DFT results

PBEsol predicts that MgTiO3 (R-3) (on the lattice of MgSiO3) has a nearest-neighbor distance averaged over all atoms of 1.827 Å and a mean bond length between the Ti site and its 6 nearest neighbours of 1.911 Å.
r2SCAN+rVV10 predicts that Ag5NiSn2 (Pmm2) (remark: doubtful: it includes the strain energy of another functional's geometry) has a ΔEf of 0.07 eV atom⁻¹.
PBE gives rhombohedral NbKO3 (+0.8% biaxial strain in the (0001) plane) a strain energy of 1.087 meV atom⁻¹ and an avg. in-plane stress (+ = tension) of 1.884 GPa.
PBE gives periclase (MgO) (at 10 GPa) a static relative permittivity of 9.2. Experiment gives MgO (Fm-3m) at ambient pressure a static permittivity of 9.65 (298 K, dielectric measurement).
PBEsol predicts that tetragonal SnZrBa2O6 (P4/mmm, #123) (+3% uniaxial strain along [001], other dimensions held) has a computed band gap Eg of 1.88 eV. Experimentally, unstrained BaZr0.5Sn0.5O3 (alloy, Pm-3m) has a band gap of 4.2 eV (UV-vis diffuse reflectance at room temperature).
LDA predicts that hexagonal MnAs (P6_3/mmc, #194) has a total magnetic moment per atom of 0.97 Bohr magnetons per atom. In experiments on it, the saturation moment per atom is 1.7 μB (NiAs type, 0 K).
HSEsol gives rock-salt BaSe (Fm-3m) a computed band gap Eg of 2.70 eV. Measurements on it find a band gap of 3.58 eV.
revPBE predicts that orthorhombic tridymite (SiO2) (C2221) (+1.5% uniaxial strain along [010]) (remark: doubtful) has a directionally averaged hole effective mass (harmonic mean) of 2.721 m₀.
PBEsol gives tetragonal Ni3Pd3FeMn (P-4m2, #115) a total magnetic moment per atom of 1.19 Bohr magnetons per atom.
MACE-MPA-0 (machine-learned potential) predicts that hexagonal TlZnSc (P6_3/mmc, #194) has a ΔEf of -0.22 eV atom⁻¹.
LDA gives hexagonal ordered W0.5Mo0.5Te2 (P-6m2, #187) (remark: without LO-TO splitting) a highest Γ-point phonon frequency of 295 cm⁻¹.
LDA predicts that hexagonal ordered CuSe0.5Te0.5 (P-6m2, #187) (-0.8% uniaxial strain along [0001]) (remark: without LO-TO splitting) has a highest Γ-point phonon frequency of 204 cm⁻¹.
MACE-MPA-0 (machine-learned potential) gives NaLiNb2O6 (Cmmm) a volume of 12.1 Å3/atom.
PET-OMat-S (machine-learned potential) predicts that tetragonal CoLa2SiO6 (P4/mmm, #123) (remark: without LO-TO splitting) has a highest Γ-point phonon frequency of 828 cm⁻¹.
PET-OMat-S (machine-learned potential) gives cubic InHf3N4 (Pm-3m, #221) a ΔEf of -1.17 eV atom⁻¹.
r2SCAN predicts that BaSnN3 (Pm-3m) (at 6 GPa) has a density of states within about 0.2 eV of the Fermi energy of 1.040 states/eV per atom.
rSCAN predicts that tetragonal CdSiSb2 (P4/mmm, #123) (remark: doubtful) has a mean Fermi speed of 9.691 10⁵ m/s.
PET-OMat-S (machine-learned potential) gives Ni3Fe (Fm-3m) a volume of 11.1 Å3/atom. In experiments on Ni3Fe (Pm-3m), the volume is 11.14 Å³/atom (diffraction).
PBEsol predicts that hcp Al (P6_3/mmc, #194) (+4.5% shear strain between [1-100] and [11-20]) has a frequency of the lowest Γ-point optical mode (negative values denote imaginary frequencies) of 145.4 cm⁻¹.
EAM (force field) predicts that tetragonal NiPtFe6 (P4/mmm, #123) (-1.5% uniaxial strain along [110]) (remark: doubtful: it relaxed to a cell whose proportions differ from the given one's by over 8%) has a strain energy of 0.941 meV atom⁻¹ and a uniaxial stress (tension positive) of -1.713 GPa.
PET-OMat-S+D3(BJ) (machine-learned potential) predicts that InGa3Se4 (P3m1) has an elastic stiffness c44 of 9.93 GPa and a Poisson's ratio (Hill) of 0.251.
LDA (VWN) gives tetragonal TiCsICl2 (P4/mmm, #123) (-2.25% uniaxial strain along [100], other dimensions held) a density of states within about 0.2 eV of the Fermi energy of 0.807 states/eV per atom, a spin polarization near the Fermi level of 97.67 % and a largest single-site spin moment (m_max) of 1.514 μ_B.
PBEsol gives tetragonal RuCeSi (P4/nmm, #129) a ΔEf of -0.73 eV atom⁻¹.
r2SCAN+rVV10 predicts that tetragonal PbZnPdRu (P4mm, #99) (+1.6% biaxial strain in the (001) plane, other dimensions held) has a density of states within about 0.2 eV of the Fermi energy of 0.415 states/eV per atom, a mean Fermi speed of 4.874 10⁵ m/s, a strain energy of 8.333 meV atom⁻¹ and an avg. in-plane stress (+ = tension) of 4.960 GPa.
PBEsol predicts that orthorhombic ordered Zr0.5Ti0.5H (Pmmm, #47) (+3% uniaxial strain along [010]) has a density of states within about 0.2 eV of the Fermi energy of 0.605 states/eV per atom, a mean Fermi speed of 2.783 10⁵ m/s, a strain energy of 3.501 meV atom⁻¹ and a uniaxial stress (tension positive) of 3.439 GPa.
PBEsol predicts that monoclinic AlGa5N6 (Cm, #8) (-1.2% biaxial strain in the (001) plane) has a strain energy of 3.789 meV atom⁻¹ and an avg. in-plane stress (+ = tension) of -4.444 GPa.
PBEsol predicts that rhombohedral SnHfZn2O6 (R3, #146) (+1% uniaxial strain along [11-20], other dimensions held) has a nearest-neighbor distance averaged over all atoms of 2.004 Å, a shortest bond length from Zn to its first coordination sphere of 1.981 Å and a longest Zn–X distance (X = first-shell neighbor) of 2.006 Å.
r2SCAN gives BaAl2HfO6 (P4/mmm) a cell parameter a of 3.741 Å, a unit-cell parameter c of 7.449 Å, a theoretical density of 7.420 g/cm^3 and a nearest-neighbor distance averaged over all atoms of 1.993 Å.
HSE06@PBE gives trigonal ordered GaSe0.75S0.25 (P3m1, #156) (-1.5% biaxial strain in the (0001) plane) a computed band gap Eg of 1.99 eV.
SevenNet-l3i5 (machine-learned potential) gives tetragonal Cu2NiCoTi4 (P4mm, #99) (+3.6% biaxial strain in the (110) plane) a volume of 14.6 Å3/atom.
PBEsol predicts that monoclinic ordered Cd0.5Zn0.5WO4 (P2, #3) (+2.4% uniaxial strain along [100]) has a strain energy of 2.546 meV atom⁻¹ and a uniaxial stress (tension positive) of 3.109 GPa.
PBEsol predicts that monoclinic ordered AlP0.25As0.5Sb0.25 (Pm, #6) (-0.75% biaxial strain in the (010) plane) (remark: without LO-TO splitting) has a highest Γ-point phonon frequency of 421 cm⁻¹.